compound	space group	system	method	remark	theoretical electronic band gap [eV]	measured
InAl3SbAs3	P3m1	+1.5% biaxial strain in the (10-10) plane	optB88-vdW	doubtful: the gap is so narrow that the bands may be crossed or inverted	0.1	-
Ag2ScBO4	I-4	+2.4% shear strain between [100] and [001]	CAM-B3LYP	-	5.5	-
W2CrSe4Te2	P3m1	-	HSE06	not the ground state; doubtful	1.2	-
GaSc2P	Cmcm	-	LDA	-	0.0	-
CuO	P42/mmc	-	SCAN	-	0.0	-
Au4V	I4/mmm	+1.5% equibiaxial strain in (001)	PBEsol+DMFT	-	0.0	-
IrNbSi	F-43m	-	PBE0+SOC	-	1.8	-
zinc-blende ZnO	-	-	WC	-	0.6	band gap = 3.27 eV (zinc blende)
Mg2HgBeTe4	R3m	-	evGW0@PBEsol	-	1.7	-
TmBi2O4Br	P4/mmm	+1.5% biaxial strain in the (001) plane, other dimensions held	HSE06	-	0.0	-
HfSi2GeO8	Cmm2	at 1.5 GPa	HSE06	-	4.7	-
Sn2GeSi	P3m1	+1.5% biaxial strain in the (11-20) plane	HSE12s	-	0.0	-
CaS3	Aea2	on the lattice of SrS3	vdW-DF3-opt2	-	0.8	-
MgCd4Te5	R3m	-	HSEsol+SOC	-	1.3	-
CdSnTe2	P3m1	+1.5% equibiaxial strain in (0001)	HSE06	-	0.4	-
BN	P-6m2	under uniaxial strain of -3% in the [1-100] direction	GFN1-xTB (tight binding)	-	4.0	unstrained BN (P-6m2): optical gap = 6.04 eV (deep-UV cryogenic micro-photoluminescence of the exciton)
AlIr	Pm	-	HSE06	-	0.0	-
RuNbV2	P4/mmm	-	HSE06	-	0.0	-
ZrSi2C3	Pmm2	-	LAK	-	0.6	-
Au2CaGeSe2Te2	C2	on the lattice of Au2CaSiSe2Te2	PBEsol	-	0.0	-
PtRhCuAl3	I4/mmm	-	HSE06	-	0.0	-
Ca2NH	P-3m1	-	PBEsol+SOC	-	1.6	-
Mg2PbGeN4	Pmn21	on the lattice of Mg2SnGeN4	HSE12s	-	2.2	-
Cd5S2SeTe2	I-4m2	-	r²SCAN	-	0.9	-
Ga3AuPt2Mg3	P-62m	-	HSE06	-	0.0	-
ZnSr2O3	Immm	-	HSE12s	-	2.6	-
Ti4C2GeAl	P-6m2	-	WC	-	0.0	-
InGaAl2N4	R-3m	-	AK13	-	3.0	-
Ga2In	R-3m	-	HSE06	-	0.0	-
GaPtV	F-43m	in the TaPtGa lattice	HSE06	-	1.2	-
zircon-type LuPO4	I41/amd	-	BEEF-vdW	-	6.0	optical gap = 8.6 eV (host exciton creation energy)
AlAgBa	P4/nmm	-	HSEsol	-	0.0	-